Within DFT-r2SCAN, Hf4ZrN5 (space group I4/mmm) is found to have a lattice parameter along the a axis of 3.198 angstrom, a c lattice constant of 22.68 angstrom, a theoretical density of 12.53 g/cm3 and a mean nearest-neighbour distance of 2.251 angstrom.

Within DFT-PBEsol, PdNiSi (space group P6̄2m) is found to have a near-Fermi-level density of states (DOS, window half-width ≈ 0.2 eV) of 0.239 states/eV per atom.

Within MACE-MPA-0 (machine-learned potential), ScYN₂ (space group P4/mmm) (lattice fixed to that of ScInN₂) is found to have an elastic tensor component C44 of 147.9 GPa, a ν_VRH of 0.217, a polycrystalline longitudinal elastic wave velocity vl of 9.052 km/s, a polycrystalline shear wave velocity of 5.444 km/s and a θD from the mean sound velocity of 777.6 K.

Within r²SCAN+rVV10, ZnSnO₂ (space group P4mm) (1 GPa) is found to have a direction-averaged hole mass mh (harmonic mean) of 0.729 m_0.

NbTi3O8 (space group Cmmm) was studied in DFT-r2SCAN (remark: doubtful: it includes the strain energy of another functional's geometry), where its formation energy equals -3.16 eV per atom.

A 2D sheet of GeSb₂S₄ (ε_biax = +1% in plane) was studied in rev-vdW-DF2, where its strain energy equals 1.248 meV atom⁻¹ and its mean in-plane stress (σxx + σyy)/2 (negative in compression) equals 1.113 N/m.

BaFe2V2O8 (space group P1) was studied in DFT-r2SCAN, where its total magnetic moment per atom equals 0.61 Bohr magnetons per atom.

Within PET-MAD-S 1.6 (machine-learned potential), TaSF2 (space group P4/mmm) (+2% biaxial strain in the (001) plane) is found to have a mean atomic volume of 20.0 Å³/atom.

Within LAK, ordered Ge₀.₅Si₂.₅C (space group R3m) (remark: doubtful: it includes the strain energy of another functional's geometry) is found to have a formation energy of 0.44 eV per atom.

BaSrNb2O6 (space group P4/mmm) was studied in SevenNet-l3i5 (machine-learned potential), where its Voigt–Reuss–Hill shear modulus equals 72.63 GPa, its Young's modulus (Voigt–Reuss–Hill average) equals 190.5 GPa, its ν_VRH equals 0.311, its polycrystalline longitudinal elastic wave velocity vl equals 6.644 km/s, its polycrystalline shear wave velocity equals 3.479 km/s and its θD from the mean sound velocity equals 480.5 K.

Within DFT-PBE, Hf₂CoP₂ (space group P6₃/mmc) is found to have a mean atomic volume of 15.6 Å³/atom.

trinickel tellurate (space group R3) (ISPIN = 1) was studied in DFT-PBEsol, where its mean atomic volume equals 10.1 Å³/atom. In the lab, Ni3TeO6 (R3) shows a volume of 10.34 Å³/atom (diffraction).